Simulation summary

compound, symmetry, system, theory, remark, result, lab value
CdZnNb2S7, "C2, #5", -, mBJ, -, calculated band gap E_g 1.12 eV, -
YCr6Ge6, "P6/mmm, #191", -, GGA-PBE, -, enthalpy of formation -0.19 eV atom⁻¹, -
CoRuAl2, "P4/mmm, #123", -, GGA-PBEsol, without LO-TO splitting, top zone-centre optical mode 387 cm⁻¹, -
PbCNi3, "Pm-3m, #221", -, MACE-MPA-0 (machine-learned potential), -, arithmetic mean of the Voigt and Reuss shear moduli 41.50 GPa; polycrystalline Young's modulus (Hill) 114.2 GPa; elastic constant C11 231.9 GPa; elastic constant C12 115.1 GPa; elastic constant C44 32.92 GPa; isotropic Poisson ratio (VRH) 0.376, -
V2Co3Cu3, "C2/m, #12", uniaxial strain ε = -1.5% along [001], RPBE, -, electronic density of states near the Fermi level (within about 0.2 eV) 0.637 states/eV per atom, -
Pd2Si, "Fm-3m, #225", -, DFT-LDA, -, V/N 14.8 Å3/atom, Pd2Si (P-62m): volume = 13.94 Å³/atom (diffraction)
W4SiGe5, "Imm2, #44", -, r²SCAN, doubtful, electronic density of states near the Fermi level (within about 0.2 eV) 0.618 states/eV per atom, -
ScAlAs2, "I41/amd, #141", -, GGA-PBEsol, -, enthalpy of formation -0.72 eV atom⁻¹, -